Computed values

formula & space group & system & theory & result & experiment \\
\hline
RbSnCl$_{2}$I & P2$_{1}$/m & (110) slab, thickness t = 9.2 Å & DFT-HSE06 & theoretical band-gap energy 4.1 eV & - \\
CaCd$_{3}$Zn$_{2}$N$_{2}$As$_{2}$ & Pm & - & WC & theoretical band-gap energy 0.0 eV & - \\
MgNbPt2 & P4/mmm & - & DFT-r2SCAN & DOS within ~0.4 eV of E$_{F}$ 0.393 states/eV per atom & - \\
tetragonal cesium perrhenate & I4$_{1}$/amd & (001) slab, thickness t = 14.7 Å & TPSS & VBM depth below vacuum 7.4 eV & - \\
K$_{2}$SnSeTe & P2$_{1}$/m & - & PET-OMAD-S (machine-learned potential) & V/N 38 Å3/atom & - \\
Ca$_{4}$Mg$_{4}$SiGe$_{3}$ & I4mm & - & DFT-r2SCAN & heat of formation -0.6 eV/atom & - \\
rock-salt plutonium monoantimonide & - & - & DFT-r2SCAN & V/N 31 Å3/atom & volume 30.15 Å³/atom (diffraction) \\
Ag$_{2}$ZnCl$_{4}$ & I$\bar{4}$ & Au atom occupying a Zn lattice site (Au$_{Zn}$), 1/5 substitution & DFT-PBEsol & substitution energy 3.2 eV & - \\
MnAs$_{2}$F$_{12}$ & - & sheet & LDA+U & VBM depth below vacuum 9.4 eV & - \\
CuIn$_{2}$Bi$_{2}$ & C2/c & neutral interstitial In (In$_{i}$), simulation box of 30 atoms & optB88-vdW & DOS within ~0.4 eV of E$_{F}$ 0.411 states/eV per atom & - \\
Zr$_{5}$TiZn$_{4}$ & P4/mmm & neutral Ti vacancy (V$_{Ti}$), 40-atom host supercell, chemical potentials taken from the elemental phases & DFT-PBEsol & E$_{form}$ 1.7 eV & - \\
RhPtGe$_{2}$ & Pmn2$_{1}$ & (100) slab, thickness t = 9.1 Å & mBEEF & work function Φ 4.9 eV & - \\
NbNi8 & - & (100) film, about 11 Å thick ({110} on the underlying cubic axes), with Pd for the outermost Ni & DFT-HSE06 & theoretical band-gap energy 0.0 eV & - \\
Cs$_{2}$CaClI$_{3}$ & Immm & (010) slab, thickness t = 9.1 Å & HSEsol & theoretical band-gap energy 4.4 eV & - \\
BiSbSeTe$_{2}$ & R$\bar{3}$m & sheet, N = 2 layers & rev-vdW-DF2 & VBM depth below vacuum 5.2 eV & - \\
CaMg14Hf & P-6m2 & neutral Mg vacancy (next to 12 Mg), 32-atom cell, from the pure elements & DFT-r2SCAN & E$_{form}$ 0.9 eV & - \\